Calculated properties

crystal	space group	system	theory	remark	computed band gap [eV]	experimental value
Sr<sub>2</sub>Sm<sub>8</sub>S<sub>9</sub>F<sub>10</sub>	I4/mmm	-	r2SCAN	4f levels left out	1.70	-
ordered ZnTe<sub>0.5</sub>Se<sub>0.5</sub>	P-4m2	-	HSE06	-	1.97	ZnTe0.5Se0.5 (alloy, F-43m): band gap = 2.12 eV
KNa2Sb	Fm-3m	-	r2SCAN	-	1.44	band gap = 1.0 eV (cubic, p-type photocathode)
KSbO<sub>2</sub>	C2/c	-	HSE06	-	2.93	-
SnIF	Pnma	-	r2SCAN	-	2.94	-
cubic SrMnO<sub>3</sub>	-	-	r2SCAN+U	-	0.83	SrMnO3 (4H hexagonal perovskite, P63/mmc): band gap = 2.5 eV (film, UV-Vis transmission)
BSe	R3m	-	r2SCAN+rVV10	-	2.03	-
AgCuAl<sub>2</sub>Te<sub>4</sub>	I-4	-	HSE06+D3	-	2.32	-
CsTaV<sub>2</sub>O<sub>8</sub>	P2<sub>1</sub>/m	-	HSE06	-	4.22	-
Na<sub>2</sub>PbCl<sub>6</sub>	P-31m	-	HSE06	-	2.33	-
Ca<sub>6</sub>MoH<sub>12</sub>	R-3	-	r2SCAN+rVV10	-	0.74	-
Ac1 Ba1 Na3 O4	P1, No. 1	-	r2SCAN	-	2.88	-
InTeBr	P2<sub>1</sub>/c	-	TASK	-	2.65	-
PtTh<sub>2</sub>N<sub>2</sub>	P-3m1	-	HSE06	-	0.97	-
ZrOF	P2<sub>1</sub>/c	-	HSE06	-	0.69	-
RhOF	Pmn2<sub>1</sub>	-	r2SCAN	-	0.69	-
CuNbCl<sub>6</sub>	Cm	-	HSE06	-	2.30	-
K<sub>2</sub>Ca<sub>2</sub>Si<sub>2</sub>O<sub>7</sub>	P-31m	-	DD-r2SCANH	-	8.73	-
Sb<sub>2</sub>Se<sub>2</sub>S	R-3m	-	HSE06	-	0.31	Sb2Se2S (alloy, Pnma): band gap = 1.25 eV (nanostructure, optical absorption)
Sr<sub>2</sub>ZnN<sub>2</sub>	I4/mmm	-	r2SCAN+rVV10	-	1.11	-
ilmenite-type TlSbO<sub>3</sub>	-	-	HSE06	-	3.26	-
Ca2ZnBi2	Cmc21	-	HSE06	-	0.38	-
CdF<sub>2</sub>	P-3m1	-	r2SCAN+rVV10	-	3.55	CdF2 (Fm-3m): band gap = 8.0 eV (approximate)
PrP<sub>5</sub>	P2<sub>1</sub>/m	-	HSE06	4f levels left out	0.52	-
NaPdH	I4/mmm	-	r2SCAN	-	0.00	-
CdGeO3 ilmenite	R-3	-	r2SCAN+rVV10	-	2.34	-
KIr3B2	P6/mmm	no spin	r2SCAN	-	0.00	-
CsCaAs	P6<sub>3</sub>/mmc	-	HSE06	-	0.95	-
RuIr<sub>2</sub>Si<sub>2</sub>	P-3m1	-	r2SCAN	-	0.00	-
ScAlO3 perovskite	Pnma	-	DD-r2SCANH	-	7.66	-
AcNiSi2	Cmcm	-	r2SCAN	-	0.00	-
CdAl<sub>2</sub>PoTe<sub>3</sub>	Cm	-	HSE06+D3	-	1.89	-